Calculated properties

| Compound | Space group | Case | lab value | Theory | Computed bandgap [eV] |
|---|---|---|---|---|---|
| gamma-MoC | P-6m2 | +1.5% uniaxial strain along [11-20], other dimensions held | unstrained MoC (phase not stated): band gap = 0 eV (a metal, no gap) | DFT-LDA | 0.00 |
| tetragonal ScAl$_{2}$N$_{3}$ | I$\bar{4}$m2 | - | - | r2SCAN meta-GGA | 2.85 |
| cubic Mg$_{2}$Si (dimagnesium silicide) | Fm$\bar{3}$m | - | band gap = 0.77 eV (cubic) | GW (G0W0@PBE) | 0.62 |
| cubic disodium sulfide | - | - | - | HSE06 hybrid DFT | 3.54 |
| cassiterite (stannic oxide) | - | -3% biaxial strain in the (001) plane | unstrained SnO2 (P42/mnm): band gap = 3.5 eV (approximate) | GGA-PBEsol | 1.20 |
| hexagonal TaNbGe$_{2}$ | P$\bar{6}$m2 | - | - | GGA-PBE | 0.00 |
| rhombohedral CaCN$_{2}$ (calcium carbodiimide) | R$\bar{3}$m | at 4 GPa | - | GGA-PBEsol | 3.68 |
| rhombohedral KRhO$_{2}$ | R$\bar{3}$m | - | - | HSE06@PBE | 3.09 |
| trigonal SrBi$_{2}$O$_{6}$ | P$\bar{3}$1m | - | band gap = 1.93 eV (PbSb2O6 type) | r2SCAN meta-GGA | 1.70 |
| La2O2Se | P-3m1 | +1.5% uniaxial strain along [0001] | - | DFT-LDA | 2.06 |
| Au4BiPb | F-43m | - | - | GGA-PBEsol | 0.00 |
| rhombohedral RbO$_{3}$F | R3m | - | - | WC | 2.23 |
| AlB2-type HfB2 | P6/mmm | at 7.5 GPa | HfB2 (P6/mmm) at ambient pressure: band gap = 0 eV (a metal, no gap) | GGA-PBEsol | 0.00 |
| trigonal MgCdS$_{2}$ | P3m1 | -1.5% uniaxial strain along [0001] | - | RPBE | 2.11 |
| rock-salt ScP | Fm-3m | - | band gap = 1.1 eV | HSE06 hybrid DFT | 0.00 |
| LiBaF3 | Pm-3m | +1% uniaxial strain along [001] | unstrained LiBaF3 (Pm-3m): band gap = 9.8 eV | GW (G0W0@PBE) | 9.80 |
| wurtzite boron monophosphide | - | +0.8% biaxial strain in the (11-20) plane | unstrained BP (F-43m): band gap = 2.1 eV (indirect) | PBE0@PBE | 2.29 |
| wurtzite zinc(II) sulfide | P6$_{3}$mc | -3% biaxial strain in the (0001) plane | unstrained ZnS (2H, P63mc): band gap = 3.91 eV (2 K, gap at Gamma) | PBEsol+D3 | 2.22 |
| zinc-blende tin monocarbide | - | - | - | HSE06@PBE | 1.53 |
| rhombohedral B$_{2}$AsSb | R3m | +3% biaxial strain in the (11-20) plane | - | r2SCAN meta-GGA | 0.55 |
| rock-salt potassium bromide | Fm$\bar{3}$m | - | band gap = 7.4 eV | HSEsol | 5.57 |
| zinc-blende ZnSe | F-43m | - | band gap = 2.7 eV (zincblende, 298 K) | TASK | 2.94 |
| half-Heusler lithium zinc arsenide | F$\bar{4}$3m | - | band gap = 1.5 eV (direct) | HSE06@PBE | 1.54 |
| tetragonal Al$_{2}$AsSb | P$\bar{4}$m2 | +0.75% biaxial strain in the (001) plane | - | HSE06 hybrid DFT | 1.32 |
| trigonal InBP$_{2}$ | P3m1 | - | - | GGA-PBE | 0.00 |
| GeSiC2 | P-4m2 | - | - | GGA-PBE | 1.49 |
| HfGeN2 | P-6m2 | - | - | DFT-LDA | 0.00 |
| zinc-blende InP | F-43m | -0.75% biaxial strain in the (111) plane | unstrained InP (F-43m): band gap = 1.29 eV (298 K) | GW (G0W0@PBE) | 1.21 |
| 2H-SiC | P63mc | +1.6% biaxial strain in the (0001) plane | unstrained SiC (2H, P63mc): band gap = 3.2 eV | revPBE+D3(BJ) | 2.48 |
| Ruddlesden-Popper distrontium titanate | I4/mmm | -1.5% uniaxial strain along [001], other dimensions held | unstrained Sr2TiO4 (I4/mmm): band gap = 3.52 eV (powder, 295 K, diffuse reflectance) | PBE0 | 4.24 |
| γ-TiCu | - | +1% biaxial strain in the (001) plane | - | GGA-PBE | 0.00 |
| MgPbS2 | P4/mmm | - | - | LAK | 0.39 |